{"formula": "ordered PbSnSe0.5S1.5", "sg": "Cmmm", "xc": "DFT (r2SCAN)", "unit cell dimension a [angstrom]": 8.407, "b lattice parameter [angstrom]": 11.91, "c-axis length [angstrom]": 4.203, "ρ_calc [g/cm^3]": 6.527, "avg. NN distance rNN [angstrom]": 2.954, "shortest Se–neighbor distance in the first coordination shell [angstrom]": 3.007}
{"formula": "InBN2", "sg": "P3m1", "xc": "MGGAC", "theoretical lowest direct band-gap energy E_dir [eV]": 1.218}
{"formula": "ordered Cs0.5Rb0.5VN2", "sg": "F-43m", "case": "-1.2% biaxial strain in the (001) plane", "xc": "PET-OMat-S (machine-learned potential)", "average volume per atom [Å³/atom]": 18.1}
{"formula": "In2SnS4", "sg": "Cmcm", "case": "on the lattice of Sc2SnS4", "xc": "hybrid DFT (HSE06)", "theoretical E_gap [eV]": 0.38}
{"formula": "TiS3", "sg": "P21/m", "case": "+3% shear strain between [010] and [001]", "xc": "SCAN+rVV10", "remark": "doubtful", "harmonic average of the effective mass of holes over crystal directions [m₀]": 0.672, "measured": "unstrained TiS3 (P21/m): hole mass 0.37 m_e (along a, nano-ARPES)"}
{"formula": "Fe7Rh3PdNi3", "sg": "P4mm", "case": "on the lattice of Fe7Co3PdNi3", "xc": "DFT (r2SCAN)", "remark": "doubtful: it relaxed to a cell whose proportions differ from the given one's by over 8%", "magnetization M [μB per atom]": 1.92}
{"formula": "Pt3Si", "sg": "C2/m", "xc": "DFT (PBEsol)", "average volume per atom [Å³/atom]": 14.6}
{"formula": "Ba4Zr3O10", "sg": "I4/mmm", "xc": "hybrid DFT (HSE06)", "theoretical E_gap [eV]": 4.69}
{"formula": "ordered Ga0.5Al0.5P0.5Sb0.5", "sg": "P3m1", "xc": "DFT-LDA", "remark": "without LO-TO splitting", "top zone-centre optical mode [1/cm]": 423}
{"formula": "ZnGeN2", "sg": "R3m", "xc": "PBEsol+D3(BJ)", "enthalpy of formation [eV per atom]": -0.17}
{"formula": "TaRu2RhAl2", "sg": "P4mm", "xc": "SG4", "enthalpy of formation [eV per atom]": -0.69}
{"formula": "PdNb2Se6", "sg": "C2/m", "case": "-1.5% biaxial strain in the (100) plane", "xc": "OFR2", "DOS near EF (about ±0.2 eV) [states/eV per atom]": 0.523}
{"formula": "Ag4Mg5Tl", "sg": "P4/mmm", "case": "+4.5% biaxial strain in the (001) plane, other dimensions held", "xc": "DFT (PBEsol)", "remark": "doubtful", "elastic strain energy [meV per atom]": 29.62}
{"formula": "Na2SnTe3", "sg": "Cmc21", "xc": "LMBJ", "theoretical lowest direct band-gap energy E_dir [eV]": 1.738}
{"formula": "ordered Sr0.5Ca0.5Te2", "sg": "P4/nbm", "xc": "hybrid DFT (HSE06)", "remark": "doubtful: two programs disagree under PBEsol", "k (589 nm)": 0.093}
{"formula": "Mg5La", "sg": "P4/mmm", "xc": "DFT (r2SCAN)", "reflectivity R(λ = 589 nm) [%]": 76.53, "refractive index at 589 nm": 1.997, "k (589 nm)": 5.005, "refractive index at 193 nm": 0.306, "k (193 nm)": 1.440}
{"formula": "ZrCoSi", "sg": "P63mc", "xc": "PET-OMat-S (machine-learned potential)", "compression modulus [GPa]": 152}
{"formula": "Cs2MnF6", "sg": "P-3m1", "case": "-1% biaxial strain in the (0001) plane", "xc": "DFT (PBEsol)", "remark": "doubtful", "harmonic average of the effective mass of holes over crystal directions [m₀]": 8.728}
{"formula": "Zr3SnSe6Te2", "sg": "P1", "case": "at 1 GPa", "xc": "DFT-LDA", "DOS near EF (about ±0.4 eV) [states/eV per atom]": 0.291}
{"formula": "SrMoO4", "sg": "I41/a", "case": "at 16 GPa", "xc": "TASK", "theoretical E_gap [eV]": 4.59}
{"formula": "Pb5CdSn2Se8", "sg": "Cm", "xc": "DFT-LDA", "theoretical E_gap [eV]": 0.42}
{"formula": "Nb2Ni5Pd5", "sg": "Pmmm", "xc": "MS-PBEl", "theoretical E_gap [eV]": 0.00}
{"formula": "LaRuCoSi2", "sg": "I-4m2", "xc": "hybrid DFT (HSE06)", "theoretical E_gap [eV]": 0.00}
{"formula": "K2HfPoO6", "sg": "Fm-3m", "xc": "DFT (r2SCAN)", "enthalpy of formation [eV per atom]": -2.13}
{"formula": "CdGeTeO6", "sg": "P312", "xc": "PBEsol+D3", "theoretical lowest direct band-gap energy E_dir [eV]": 2.085}
{"formula": "CsCl-type FeAl", "xc": "MS0", "theoretical E_gap [eV]": 0.00, "measured": "band gap 0 eV (metallic, no gap)"}
{"formula": "MgMn4Se2Te3", "sg": "I-4m2", "case": "spins alternating (100) planes", "xc": "DFT (r2SCAN)", "maximum local spin moment [μ_B]": 4.390, "energy relative to the FM-initialized state [meV per Mn atom]": -89.03}
{"formula": "UAl2", "sg": "Fd-3m", "xc": "DFT-LDA", "magnetization M [μB per atom]": 0.48}
{"formula": "C4N5Se3", "sg": "P-1", "case": "on the lattice of C4N5S3", "xc": "vdW-DF2", "DOS near EF (about ±0.4 eV) [states/eV per atom]": 0.178}
{"formula": "AuAg8", "sg": "I4/mmm", "case": "+1.5% biaxial strain in the (001) plane, other dimensions held", "xc": "DFT (PBEsol)", "DOS near EF (about ±0.2 eV) [states/eV per atom]": 0.268, "elastic strain energy [meV per atom]": 5.687, "mean in-plane stress σ∥ (positive = tensile) [GPa]": 3.524}
{"formula": "Zr2V2C3N", "sg": "R-3m", "xc": "vdW-DF2", "DOS near EF (about ±0.2 eV) [states/eV per atom]": 0.391}
{"formula": "CuHg2AlSe4", "sg": "Cm", "case": "+1% uniaxial strain along [001]", "xc": "PET-MAD-S 1.6 (machine-learned potential)", "elastic strain energy [meV per atom]": 0.324, "uniaxial stress σ (positive in tension) [GPa]": 0.379}